Formula  Space group  System  Theory  Remark  Magnetic moment per atom [Bohr magnetons per atom]  lab value
Sr2TiMnO6  P4/mmm  P4/mmm order with 67% unlike pairs  LDA  -  0.30  -
L12 MnNi3  Pm-3m  -  LDA  -  1.00  saturation moment per atom 1.015 μB (ordered, annealed 3 weeks at 470 C, extrapolated to infinite field and 0 K, specific magnetization)
InVCSn  P3m1  at 2 GPa  PBE  -  0.09  -
HfZrV2O8  C222  -  PBEsol  -  0.17  -
CrHfNO  R3m  -  rSCAN  -  0.25  -
MnFeNi2 intermetallic  C2/m  +1% axial strain in the [100] direction  PBE  not the ground state  1.38  -
Ni3Pd intermetallic  Fm-3m  under an applied pressure of 5 GPa  PBEsol  -  0.47  Ni0.75Pd0.25 (alloy, Fm-3m) at ambient pressure: saturation moment per atom 0.59 μB
iron bismuth chloride (Fe2BiCl)  -  2D slab  PBEsol  -  1.28  -
lead cobalt zinc sulfide (Pb2CoZnS4)  P4/mmm  under an applied pressure of 2 GPa  PBEsol  -  0.20  -
CrO4V-III  -  -  PW91  -  0.50  -
Nb3Co3Ge2Si  P-62m  -  PBE  doubtful  0.18  -
SSeV  -  2D slab  BLYP  -  0.33  -
Co2PdNi2 intermetallic  R-3m  under biaxial strain of -1% in the (0001) plane  PBEsol  -  1.00  -
MgCu4O5  R-3m  -  PBEsol  -  0.00  -
CCo2FeSn  P4/mmm  under biaxial strain of +1.5% in the (001) plane  r2SCAN  -  0.81  -
α-MnTe  P6_3/mmc  uniaxially strained by -4.5% along [0001], zero transverse strain  LDA  -  0.00  -
copper manganese gallium selenide (Cu2MnGaSe4)  I-4  +1% axial strain in the [001] direction  LDA  -  0.50  -
L21 GaMnNi2  -  -0.75% axial strain in the [111] direction  PBEsol  -  1.01  unstrained GaMnNi2 (Fm-3m): saturation moment per atom 1.04 μB
chromium niobium oxide (CrNbO4)  I4_1md  constrained to the VNbO4 lattice  PBE  -  0.50  -
Co3NiCu3Zn intermetallic  P-6m2  -  LDA (VWN)  -  0.60  -
EuAg5 intermetallic  P6/mmm  under biaxial strain of +1% in the (0001) plane  PBE  -  1.19  -
MnPt2Al intermetallic  Fm-3m  -  r2SCAN  -  1.12  -
platinum chromium oxide (PtCrO3)  R-3  -  PBE+U  -  0.00  -
chromium titanium hafnium nitride (CrTiHfN3)  P3m1  -  PBE  -  0.33  -
KNi4Sn2 intermetallic  I4/mcm  -  PBE  -  0.00  -
Bi2MnSe2Te2  -  2D slab  PBE  -  0.71  -
nickel manganese selenide (NiMn2Se4)  Fd-3m  -  LDA  doubtful  0.81  -
RuCoAl2 intermetallic  P4/mmm  constrained to the RuRhAl2 lattice  LDA  -  0.00  -
cerium yttrium lutetium oxide (Ce2YLuO6)  P3m1  -  PBE  -  0.20  -
calcium manganese nitride (Ca2Mn2N)  P4/mmm  under biaxial strain of -0.5% in the (001) plane  PBE  -  0.00  -
Co3Al2VO8  R-3m  -  PBE+U  -  0.71  -
strontium zirconium ruthenium oxide (Sr2ZrRuO6)  I4/m  +2.4% axial strain in the [001] direction  PBEsol  -  0.20  -